RbGeVCl6 (space group P312) / HLE16 / magnetization M 0.22 μ_B/atom
K2TaRuO6 (space group Fm-3m), Mo atom occupying a Ta lattice site, 1 in 4 / DFT-LDA (remark: not the ground state; doubtful: it includes the strain energy of another functional's geometry) / energy of substitution 2.52 eV
Ca2Rh3Al (space group R-3m), Zn atom occupying an Al lattice site, 1 in 4 / r2SCAN meta-GGA / mean density of states in a window of roughly ±0.4 eV centred on E_F 0.631 states/eV per atom
BaRh3Ge2 (space group P6/mmm) / HSEsol / theoretical E_gap 0.00 eV
Pd2Te3 (space group R-3c), S substituting for Te, 1 in 18 / DFT (PBEsol) / mean density of states in a window of roughly ±0.4 eV centred on E_F 0.530 states/eV per atom
In5PAsSb3 (space group Imm2), neutral Sb vacancy defect (site 1 of 3), 30-atom cell, from the pure elements / SG4 (remark: doubtful: it includes the strain energy of another functional's geometry) / formation enthalpy 2.12 eV
KLiO (space group Cmce), (001) surface, 12.8 Å film / HSE06 hybrid DFT / γ_surf 0.84 J m-2
CoAg2Cu (space group P3m1) / r2SCAN meta-GGA / lattice constant a 2.736 Å / cell length c 26.64 Å
Zr2In (space group C2/m), (001) surface, 13.8 Å film / r2SCAN meta-GGA / average nearest-neighbor distance ⟨d_NN⟩ 3.071 Å / geometric slab thickness excluding atomic radii 11.88 Å / shortest interatomic distance 3.018 Å
GeBi2Te4 (space group R-3m), Y substituting for Bi, 7.14% Y / HSE06 hybrid DFT / theoretical largest energy gap near the Fermi level 1.188 eV / theoretical electronic gap between occupied and empty levels 1.188 eV; vs experimental value: undoped GeBi2Te4 (R-3m): band gap = 0.18 eV
GaAl5 (space group P-6m2), Sn substituting for Ga, 1 in 4 / r2SCAN meta-GGA / energy of substitution 0.81 eV
Cu2SiSe3 (space group Imm2) / DFT (PBEsol) / formation energy per atom -0.27 eV per atom
Hf2S (space group P-3m1) / HISS+SOC / mean density of states in a window of roughly ±0.2 eV centred on E_F 0.203 states/eV per atom / Fermi velocity averaged over the Fermi surface 6.495 10⁵ m/s
FeRh2Pt (space group I-4m2), (100) surface, 3.8 Å film / DFT (PBEsol) / mean density of states in a window of roughly ±0.2 eV centred on E_F 1.508 states/eV per atom / spin polarization P close to the Fermi level -2.31 % / maximum atom-resolved spin moment 3.042 μ_B
TaVCrCo (space group I4/mmm) / r2SCAN meta-GGA (remark: doubtful) / magnetization M 0.27 μ_B/atom
MgTiAu4 (space group Cmmm) / MS-PBEl (remark: doubtful: it includes the strain energy of another functional's geometry) / formation energy per atom -0.59 eV per atom
Nb2V3Fe (space group P63/mmc) / DFT (PBEsol) / mean density of states in a window of roughly ±0.4 eV centred on E_F 1.029 states/eV per atom
Ag4Al7 (space group C2/m), (001) surface, 13.1 Å film / HSE06 hybrid DFT / vacuum work function 4.32 eV
Ruddlesden-Popper Sr2TiO4 (space group I4/mmm), (100) surface, 9.7 Å film / r2SCAN+SOC / E_vac − E_VBM 4.12 eV
Ca5Ge3O11 (space group P-1) / DFT (PBEsol) / formation energy per atom -2.57 eV per atom
Hf8Co4Cu3Rh (space group I4/mmm) / DFT (PBEsol) / spin polarization P close to the Fermi level -2.71 % / maximum atom-resolved spin moment 0.337 μ_B / excess enthalpy over a mechanical mixture of P4/mmm Hf2CoRh and P4/mmm Hf2CoCu -2.414 meV/atom
Ag2SbS3 (space group Imm2), (010) surface, 11.8 Å film / HSE06 hybrid DFT / vacuum work function 5.58 eV
HfZrSn2S8, (100) surface slab, about 12 Å thick, with Te for the outermost S / HISS / E_vac − E_VBM 5.95 eV
CaZnSbH (space group R3m), Sn substituting for Sb, 1 in 8 / optB88-vdW (remark: doubtful: it includes the strain energy of another functional's geometry) / energy of substitution 0.93 eV
MgSiO3 post-perovskite (space group Cmcm), Cr atom occupying a Si lattice site, 16.7% Cr / DD-PBE0 / theoretical largest energy gap near the Fermi level 3.916 eV / theoretical electronic gap between occupied and empty levels 3.916 eV / net magnetic moment of the simulation cell (spin only) 2 μ_B / maximum atom-resolved spin moment 1.807 μ_B; vs experimental value: undoped MgSiO3 (enstatite, Pbca): band gap = 8.8 eV (300 K, normal-incidence specular reflectance)
In4Ga4As7Sb (space group Pm), neutral In vacancy defect (site 4 of 4), 32-atom cell, from the pure elements / r2SCAN meta-GGA (remark: doubtful) / formation enthalpy 3.44 eV
W3MoS6Te2 (space group P-6m2), neutral antisite Mo on the W sublattice (next to 6 Te), 36-atom cell / rev-vdW-DF2 / average outward movement of the atoms coordinating the defect site -0.009 Å / displacement d_max of the most displaced host atom 0.010 Å
ZnS (space group P3m1), Ge atom occupying a Zn lattice site (site 1 of 8), 1 in 24 / r2SCAN+rVV10 / energy of substitution 2.76 eV
Cu2Al3 (space group P-3m1) / r2SCAN meta-GGA / lattice constant a 4.100 Å / cell length c 4.990 Å; vs experimental value: a = 4.106, c = 5.094 Å (powder)
Ca2CoNi3As4 (space group P-4m2), neutral Co-on-As antisite (site 1 of 3), 30-atom cell / DFT (PBEsol) / average outward movement of the atoms coordinating the defect site 0.002 Å / displacement d_max of the most displaced host atom 0.163 Å
Ba2Rh (space group P-3m1), neutral Ba vacancy defect (site 1 of 3), 36-atom cell, Ba-rich / HSE06 hybrid DFT (remark: doubtful: it includes the strain energy of another functional's geometry) / formation enthalpy 2.59 eV
Li3NbO4 (space group I-43m), Sr atom occupying a Nb lattice site, 1 in 4 / r2SCAN meta-GGA / net magnetic moment of the simulation cell (spin only) 3 μ_B / maximum atom-resolved spin moment 0.756 μ_B